Crystal; Space group; Case; Theory; Result; observed
HfTiO4; Cm; -; r2SCAN; static relative permittivity 39.1; HfTiO4 (alloy, Pbcn): static permittivity 33 (293 K, dielectric measurement at 1 kHz)
ZrAl; P4/mmm; under uniaxial strain of -0.8% in the [001] direction; LDA; volume per atom 18.3 Å³ per atom; -
ZrMoN2; P-3m1; under uniaxial strain of +2% in the [1-100] direction; LDA; volume per atom 10.8 Å³ per atom; -
In3N2As; I-4m2; -; PBE; E_f 0.16 eV atom⁻¹; -
HgS; P63mc; at 12 GPa; HSEsol; calculated band gap Eg 0.58 eV; HgS (phase not stated) at ambient pressure: band gap 2.0 eV (pigment vermilion)
TaV2N3; P-6m2; -; MACE-MPA-0 (machine-learned potential); "elastic constant C44 59.56 GPa; Poisson's ratio (Voigt–Reuss–Hill average) 0.328; polycrystalline longitudinal elastic wave velocity vl 6.392 km/s; transverse elastic wave velocity in the polycrystal 3.232 km/s; θD from the mean sound velocity 508.8 K"; -
trigonal Te; P3221; -; r2SCAN; effective mass of electrons 0.10 mₑ; electron mass 0.08 m_e
8H-SiC; P63mc; +1.6% biaxial strain in the (0001) plane; GLLB-SC; effective mass of electrons 0.40 mₑ; unstrained SiC (alpha, wurtzite, P63mc): electron mass 0.6 m_e (300 K)
Co2SiO4; Fd-3m; -1% uniaxial strain along [001]; rigid-ion Morse (force field); volume per atom 9.7 Å³ per atom; unstrained Co2SiO4 (Pnma): volume 10.57 Å³/atom (diffraction)
Th2Sn3Bi3; R-3m; +3% uniaxial strain along [0001], other dimensions held; r2SCAN; "mean nearest-neighbour distance 3.435 Å; shortest Bi–neighbor distance in the first coordination shell 3.435 Å; distance from Bi to its farthest first-shell neighbor 3.500 Å"; -
Mo2SeTe3; -; sheet; HSE06@PBE; calculated lowest direct band-gap energy E_dir 1.573 eV; -
MgSn2ZnO4; P4mm; -; PBE+D3(BJ); "cell parameter a 3.879 Å; cell parameter along the c axis 7.766 Å; volumetric mass density 5.557 g/cm3; mean nearest-neighbour distance 2.071 Å"; -
InGaAl2Sb4; P3m1; P3m1 ordering, 10% unlike pairs; MACE-MPA-0 (machine-learned potential); E_f -0.14 eV atom⁻¹; -
Ga2AlSb3; P3m1; +2% (10-10) biaxial strain, out-of-plane dimension fixed; PET-MAD-S 1.6 (machine-learned potential); frequency of the lowest Γ-point optical mode (negative values denote imaginary frequencies) 30.92 cm-1; -
Y2GeSiO7; C2/m; under uniaxial strain of -3% in the [100] direction; PBEsol; "cell parameter a 10.36 Å; b-axis lattice constant 9.243 Å; cell parameter along the c axis 6.900 Å; volumetric mass density 4.396 g/cm3; mean nearest-neighbour distance 1.784 Å; shortest Ge–neighbor distance in the first coordination shell 1.732 Å"; -
CrS2; Fd-3m; nonmagnetic calculation; PBEsol; "cell parameter a 8.917 Å; volumetric mass density 4.352 g/cm3; mean nearest-neighbour distance 2.284 Å"; -